Simulation summary

CoRh [R$\bar{3}$m], (10$\bar{1}$0) slab, slab thickness = 6.1 Å by DFT-PBE -> work function 4.62 eV
Ru$_{2}$NbTi [P4/mmm] by DFT-PBE -> elastic constant C13 179.0 GPa, elastic constant C33 314.2 GPa, elastic constant C44 85.39 GPa
K3P [P63/mmc], (10-10) surface, 9.9 Å film by PET-OMat-S (machine-learned potential) -> surface energy 0.33 J/m2
antifluorite K$_{2}$S, neutral vacancy on the potassium sublattice, K-rich environment, 24 atoms per supercell by DFT-PBEsol -> formation energy 2.84 eV
merenskyite (PdTe$_{2}$), (11$\bar{2}$0) slab, slab thickness = 8.1 Å by DFT-r2SCAN -> work function 4.73 eV
Sc$_{6}$Se$_{3}$Te$_{2}$S$_{4}$, two-dimensional (2D) nanosheet by PET-OMAD-S+D3(BJ) (machine-learned potential) (remark: doubtful: the cell and its end members may not have kept one structure) -> energy of mixing from Sc2SeTe2 and Sc2SeS2 as such sheets 30.78 meV/atom
CdI2-type PtO$_{2}$, two-dimensional (2D) nanosheet, 3-layer stack by DFT (LDA) -> electron affinity 5.84 eV
tungstenite (WS$_{2}$) [P6$_{3}$/mmc], two-dimensional (2D) nanosheet, 5-layer stack by rev-vdW-DF2 -> electron affinity 4.28 eV [measured: WS2 (R3m): electron affinity 3.62 eV (film, 1 layer, inverse photoemission with UPS)]
Heusler AlFe$_{2}$Cr, (110) slab, slab thickness = 7.9 Å by DFT-PBE (remark: doubtful: it includes the strain energy of another functional's geometry) -> surface energy 2.42 J/m2
GaRu$_{3}$ [P6$_{3}$/mmc] by RPBE (remark: doubtful: it includes the strain energy of another functional's geometry) -> formation energy 0.07 eV/atom
CaV2O6 [C2/m] by PW91 -> calculated widest gap near the Fermi level 2.706 eV, calculated gap between filled and empty levels 2.706 eV
TiGeSi [C2/c], (001) surface, 8.6 Å film by vdW-DF2 -> work function 3.76 eV
TiHfO$_{4}$ [I4$_{1}$md] by DFT-PBE (remark: doubtful: the cell and its end members may not have kept one structure) -> energy of mixing from TiO2 and HfO2 in the P42/mnm structure 18.73 meV/atom
ilmenite-type LiAsO$_{3}$ [R$\bar{3}$] by HSE06@PBE -> calculated band gap 5.59 eV
Hf2Si [I4/mcm] by DFT (LDA) -> volume 17.8 Å³/atom
AgSe$_{3}$ [Im$\bar{3}$m] by r²SCAN+D4 (remark: doubtful) -> density of states within about 0.4 eV of the Fermi level 0.493 states/eV per atom